DFT results

Compound  Symmetry  Method  Mean atomic volume [Å^3/atom]  observed
orthorhombic ZrCrSi₂  Immm  DFT (r2SCAN)  15  -
hexagonal SrIr₃Si₂  P6/mmm  DFT (r2SCAN)  17  -
triclinic trizinc diphosphate  P-1  DFT (r2SCAN)  11  Zn3(PO4)2 (C2/c): volume 12.80 Å³/atom (diffraction)
hexagonal Mg₃NiGa₃Ge₂  P-62m  DFT (r2SCAN)  17  -
SrAu4Zn6  P-6m2  DFT (r2SCAN)  18  -
orthorhombic SrMn₂B₆  Immm  DFT (r2SCAN)  10  -
cubic ZrTi₃N₄  Pm-3m  DFT (r2SCAN)  10  -
orthorhombic Y₆NiIr₅  Cmmm  DFT (r2SCAN)  20  -
tetragonal Mn₂Ni₉Ga  P4/mmm  DFT (r2SCAN)  11  -
Pd3Au3Te8  R-3m  r²SCAN+rVV10  27  -
monoclinic TmScO₂Te  P2₁/m  DFT (r2SCAN)  18  -
SnP2  Cmmm  DFT (r2SCAN)  24  -
tetragonal Sc₂Ni₂Pd  P4/mbm  DFT (r2SCAN)  16  -
tetragonal MgCo₄Sn₆  I-42m  DFT (r2SCAN)  18  -
monoclinic BaCu₂Se₃  P2₁/m  DFT (r2SCAN)  24  -
cubic ZrTaNb₂  Fm-3m  DFT (r2SCAN)  19  -